DFT results

* rhombohedral Ca2IrZn3 in R-3m, no. 166: DFT-r2SCAN average Bader charge of Ca 1.31 e, average Bader charge of Ir -1.59 e, average Bader charge of Zn -0.34 e
* NaInThCl6 in P-31c: r²SCAN+rVV10 electric field gradient Vzz at Cl 3.03 ×10²¹ V/m², Cl quadrupolar asymmetry parameter ηQ 0.79, magnitude of e²qQ/h at the Cl site 5.99 MHz, highest zero-field quadrupole resonance frequency of the Cl nuclei 3.29 MHz
* hexagonal Ge2Pt3Sr in P6/mmm, no. 191: DFT-r2SCAN Pt 5d electron count per atom (filled states) 9.0, occupied Pt 5d band centre relative to EF -3.91 eV, Ge 4s electron count per atom (filled states) 1.5, occupied Ge 4s band centre relative to EF -9.71 eV, Ge 4p electron count per atom (filled states) 2.9, occupied Ge 4p band centre relative to EF -4.54 eV
* monoclinic S8TlV5 in Cm, no. 8: DFT-r2SCAN formation energy relative to the convex hull 0.0 meV atom⁻¹, cohesive energy of the solid 4.67 eV per atom, volumetric mass density 4.63 g/cc, E_form (SOC) -1.153 eV per atom [experiment: S8TlV5 (C2): density 4.9 g/cm³ (measured density)]
* triclinic MoNb2O8 in P1, no. 1: DFT-r2SCAN stiffness coefficient c44 54.7 GPa, stiffness coefficient c55 34.6 GPa, stiffness coefficient c66 45.9 GPa, stiffness coefficient c14 4.0 GPa, stiffness coefficient c15 -0.1 GPa, stiffness coefficient c16 0.6 GPa
* AlNTi2 MAX phase: DFT-r2SCAN shear modulus μ 130 GPa, tensile modulus 310 GPa, Poisson ratio (ν) 0.19, volumetric mass density 4.35 g/cc, bulk modulus (K) 168 GPa, Ranganathan–Ostoja-Starzewski anisotropy index 0.04 [experiment: shear modulus 120 GPa (speed of sound), Young's modulus 286 GPa (MAX phase, hexagonal), Poisson's ratio 0.238 (ultrasonic pulse echo), density 4.3 g/cm³ (hexagonal H phase, calculated from lattice parameters), bulk modulus 169 GPa (MAX phase)]
* triclinic Al3Mn2 in P-1, no. 2: DFT-r2SCAN Mn–Al nearest-neighbor distance 2.59 Å, minimum Al–Al interatomic distance 2.67 Å
* tetragonal Ca5Ge2Pt in I4/mcm, no. 140: DFT-r2SCAN ΔEf -0.72 eV per atom
* triclinic I3Mn2O5Sb3 in P-1, no. 2: r²SCAN+U+rVV10 Mn 3d electron count per atom (filled states) 5.2, DOS-weighted average of E − E_VBM over occupied Mn 3d states -3.06 eV, Sb 5s electron count per atom (filled states) 1.6, DOS-weighted average of E − E_VBM over occupied Sb 5s states -7.19 eV, Sb 5p electron count per atom (filled states) 1.6, DOS-weighted average of E − E_VBM over occupied Sb 5p states -4.22 eV
* C19H14N2O3 in P-1: r²SCAN+rVV10 calculated min. direct gap 2.98 eV
* rhombohedral AuBi2Cs3K2 in R-3m, no. 166: r²SCAN+rVV10 average Bader charge of Cs 0.67 e, average Bader charge of K 0.72 e, average Bader charge of Au -0.79 e, average Bader charge of Bi -1.33 e
* orthorhombic Bi3PY4 in Cmmm, no. 65: r²SCAN+rVV10 imaginary part of the interband dielectric function at 0.5 eV 6.7, imaginary part of the interband dielectric function at 0.75 eV 3.6, imaginary part of the interband dielectric function at 1 eV 12, imaginary part of the interband dielectric function at 1.25 eV 15, imaginary part of the interband dielectric function at 1.5 eV 13, imaginary part of the interband dielectric function at 2 eV 11
* BaAg8Te6 in R-3: DFT-HSE06 calculated band gap 0.00 eV
* monoclinic Ga3La2Rh2 in C2/m, no. 12: DFT-r2SCAN L* 77, color coordinate a* 2, colour coordinate b* 2, chroma C* 3
* monoclinic silicon tetrachloride in P2_1/c, no. 14: r²SCAN+rVV10 formation energy relative to the convex hull 0.0 meV atom⁻¹, cohesive energy of the solid 3.51 eV per atom, volumetric mass density 2.06 g/cc [experiment: SiCl4 (phase not stated): density 1.9 g/cm³ (solid)]
* orthorhombic Al3CoLa in Pnma, no. 62: DFT-r2SCAN La 5d partial density of states at the Fermi level per eV per La atom 0.71, La 4f partial density of states at the Fermi level per eV per La atom 0.094, Co 3d partial density of states at the Fermi level per eV per Co atom 0.84, Al 3p partial density of states at the Fermi level per eV per Al atom 0.29